At the DD-r2SCANH+SOC level, K1 La1 O6 Ti2 (C2/m) shows a theoretical smallest direct gap of 6.530 eV.

According to HSE06, Cu2 Ga1 In1 Te4 (I-42m) ((001) in-plane biaxial strain of +0.5%) has a theoretical smallest direct gap of 0.793 eV, an energy relative to the unstrained cell of 0.306 meV/atom and a mean in-plane stress, positive in tension of 0.331 GPa. When Cu2 Ga1 In1 Te4 (alloy, I-42d) is measured, the band gap is 1.27 eV (film, optical absorption).

According to HISS, C1 Ge3 Si6 (Cm) (uniaxial strain ∥ [001]: +1.5%) has a theoretical smallest direct gap of 1.254 eV, an energy relative to the unstrained cell of 2.946 meV/atom and a uniaxial stress, positive in tension of 3.394 GPa.

At the LDA level, I1 Se1 Y1 (Pmmn) (using the YSI cell parameters) shows a theoretical smallest direct gap of 1.969 eV.

At the SCAN+rVV10 level, Mg4 S5 Se3 Zn4 (P3m1) shows a theoretical smallest direct gap of 2.151 eV.

According to SOGGA11-X, CsAuF6 (R-3) (-3% biaxial strain in the (10-10) plane) has a theoretical smallest direct gap of 7.067 eV.

According to HLE16, HfZrNiS4 (Cm) (-1% biaxial strain in the (001) plane) has a theoretical smallest direct gap of 0.238 eV.

At the mTASK level, Au1 Cs1 Hg1 Te2 (Cmme) shows a theoretical smallest direct gap of 1.755 eV.

At the HSE06 level, Ag1 H6 In1 Ru1 (P312) shows a theoretical smallest direct gap of 2.778 eV and a hole mass (harmonic mean over directions) of 0.587 m_e.

According to r2SCAN+D3(BJ), Sc2O3 (R-3) has a theoretical smallest direct gap of 4.715 eV. In experiments on Sc2O3 (Ia-3), the band gap is 5.9 eV (single crystal).

At the r2SCAN+rVV10 level, NaLiSrBr4 (Cm) (at 1 GPa) shows a theoretical smallest direct gap of 4.922 eV.

According to GLLB-SC, ZnCN2 (zinc carbodiimide) (R-3m) has a theoretical smallest direct gap of 4.807 eV.

At the GW (G₀W₀@HSE06) level, BaPtTeO6 (P312) shows a theoretical smallest direct gap of 4.928 eV.

According to MS2, Bi1 La1 O4 (C2/c) has a theoretical smallest direct gap of 1.599 eV.

At the HSE06 level, Ba2 La1 O6 Sb1 (R-3) shows a theoretical smallest direct gap of 5.799 eV.

At the LDA level, Cd2 Pb2 S3 Te1 (Pm) shows a theoretical smallest direct gap of 1.137 eV.